With DFT (PBE), we obtain for Mg2LiAu in Fm-3m, #225 ((1,1) superlattice) a density of states within about 0.4 eV of the Fermi energy of 0.330 states/eV per atom.
Calculations on TaZrNbN3 in P3m1, #156 with PET-OMat-S (machine-learned potential) yield a ΔHf of -1.23 eV/atom.
Calculations on Mn2CoNiSi2 in P-3m1, #164 ((2,2) superlattice) with PET-OMat-S (machine-learned potential) yield a bulk modulus K of 175 GPa.
Calculations on CrFeCN in P3m1, #156 ((2,2) superlattice) with DFT (PBE) (remark: doubtful) yield a maximum site-projected spin moment of 2.081 Bohr magnetons.
With GW (G₀W₀@PBE), we obtain for niningerite (magnesium sulphide) a calculated energy band gap of 4.17 eV.
Calculations on NiIr in P4/mmm, #123 ((1,1) superlattice) with DFT (PBE) yield a volume per atom of 12.8 Å^3/atom.
With PBE+D4, we obtain for a nanosheet of magnesium dichloride (180°-twisted bilayer, Cl-on-Cl stacking) a conduction band minimum below the vacuum level of 2.27 eV.
With PET-OMat-S (machine-learned potential), we obtain for face-centered cubic metallic lithium a volume per atom of 20.1 Å^3/atom. When it is measured, the volume is 21.35 Å³/atom (diffraction).
With DFT (PBEsol), we obtain for ZnCCo3 in Pm-3m, #221 a density of states within about 0.4 eV of the Fermi energy of 0.888 states/eV per atom, a spin polarization near EF of -31.67 % and a maximum site-projected spin moment of 0.348 Bohr magnetons.
With DFT (PBEsol), we obtain for hexagonal iron monotelluride in P63/mmc, #194 a density of states within about 0.4 eV of the Fermi energy of 0.905 states/eV per atom, a spin polarization near EF of -19.41 % and a maximum site-projected spin moment of 1.492 Bohr magnetons. Measurements on FeTe (P4/nmm) find an ordered moment of 2.3 μB (for Fe, approximate).
With DFT (r2SCAN), we obtain for BaCaZr2O6 in Amm2 a ΔHf of -3.57 eV/atom.
Calculations on a nanosheet of InGaS2 with HSE06@PBE yield a calculated smallest direct gap of 2.944 eV.
Calculations on a nanosheet of ZrSSe (bilayer, 180° twist, Se on top of Zr) with DFT (PBE) (remark: doubtful) yield a valence band maximum below the vacuum level of 5.75 eV.
Calculations on GaAlSbAs in Pc, #7 ((2,2) superlattice) with LAK yield an average electron effective mass of 0.07 m0.
With DFT (r2SCAN), we obtain for B2 CrFe ((1,1) superlattice) (remark: doubtful) a total magnetic moment per atom of 0.96 Bohr magnetons per atom. Measurements on Fe0.5Cr0.5 (alloy, Im-3m) find a saturation moment per atom of 0.93 μB (saturation magnetisation at 0 K).
Calculations on AlInGa2Sb4 in P2221, #17 ((2,2) superlattice) with DFT (PBEsol) yield a ΔHf of 0.01 eV/atom.
Calculations on chalcopyrite silver aluminum diselenide in I-42d, #122 with DFT (PBE) yield a calculated energy band gap of 1.18 eV. Experiment gives it a band gap of 2.55 eV.
With DFT (PBE), we obtain for anatase-type zirconium oxide a relative permittivity εr (electronic contribution, averaged over directions) of 4.438. Measurements on ZrO2 (tetragonal, P42/nmc) find an electronic permittivity of 4.9 (average over directions).
With MACE-MPA-0 (machine-learned potential), we obtain for Fe2Co2NiPt in P4mm (2 + 2 superlattice) a ΔHf of -0.03 eV/atom.
Calculations on a nanosheet of indium monosulfide (2L, parallel orientation, S eclipsing S) with HSE06@PBE yield a conduction band minimum below the vacuum level of 4.38 eV.
Calculations on CoCuAs4 in P-1 with WC yield a calculated energy band gap of 0.00 eV.
With r²SCAN+SOC, we obtain for Ti2TaNbMo4 in P2/m, #10 ((1,1) superlattice) a calculated energy band gap of 0.00 eV.
With DFT (PBEsol), we obtain for NiPtPd2Si4 in Pm, #6 ((1,1) superlattice) a density of states within about 0.4 eV of the Fermi energy of 0.283 states/eV per atom.
Calculations on a sheet of MoSSe (two layers, turned 180°, S over Mo) with DFT-LDA yield a calculated smallest direct gap of 1.107 eV.